Simulation summary

BaSiP₂O₈ (C2/m), -1% uniaxial strain along [010]; PBEsol; energy relative to the unstrained cell 0.957 meV/atom; uniaxial stress, positive in tension -2.466 GPa
BaIBr (Pnma); r²SCAN; volume 37.9 Å³/atom
Heusler NbCo₂Al (Fm3̄m), +0.8% biaxial strain in the (001) plane; r²SCAN; lowest optical phonon at the zone centre (negative if imaginary) 218.8 cm⁻¹
Pd₅SnP (P4/mmm); HSE06; volume 15.5 Å³/atom
Ir₂Mg₃ (P3̄m1); r²SCAN; density 8.448 g/cm³; mean distance to the nearest neighbour 2.594 Å; lattice constant a 4.441 Å; lattice constant c 5.263 Å; mean distance from the Mg site to its first shell of neighbours 2.872 Å
MoAl₄ (I4/m); HSE06; calculated band gap 0.00 eV
Cu₂CdGeSeSTe₂ (Cm); rev-vdW-DF2; density of states within about 0.2 eV of the Fermi level 0.114 states/eV per atom
MnCdZnO₃ (P3̄m1); PBEsol+DMFT (remark: not the ground state); largest lasting moment of a d shell in the paramagnet 4.847 μB; largest instantaneous moment of a d shell 4.862 μB
CsSbS2 (R3m); r²SCAN; volume 29.4 Å³/atom [lab value: CsSbS2 (P21/c): volume = 32.64 Å³/atom (diffraction)]
ZrSe₂ (R3̄m), at 4 GPa; CHGNet 0.3.0+D3(BJ) (machine-learned potential); volume 22.8 Å³/atom
Sr2NiCuSb2 (P-6m2), -1.2% biaxial strain in the (0001) plane; r²SCAN; lowest optical phonon at the zone centre (negative if imaginary) 63.08 cm⁻¹
Na₄Ag₂Br₅Cl (Cmmm); r²SCAN; electron effective mass 0.34 m_e
K₂MgZn₂Se₄ (C2/m); SevenNet-l3i5 (machine-learned potential); shear modulus (Hill average) 12.56 GPa; Young's modulus (Hill average) 32.49 GPa; highest zone-centre vibration of the computed cell 247.9 cm⁻¹; Poisson's ratio (Hill average) 0.293; longitudinal speed of sound in a polycrystal 3.324 km/s; transverse speed of sound in a polycrystal 1.798 km/s
monoclinic Ga₂O₃, -2% biaxial strain in the (001) plane; GFN1-xTB (tight binding); volume 10.9 Å³/atom [lab value: unstrained Ga2O3 (C2/m): volume = 10.44 Å³/atom (273 K, diffraction)]
LaCu₂In₃ (P6/mmm); HSE06; lowest optical phonon at the zone centre (negative if imaginary) 35.53 cm⁻¹
Hf₃TiCN₃ (P4/mmm); r²SCAN; volume 11.3 Å³/atom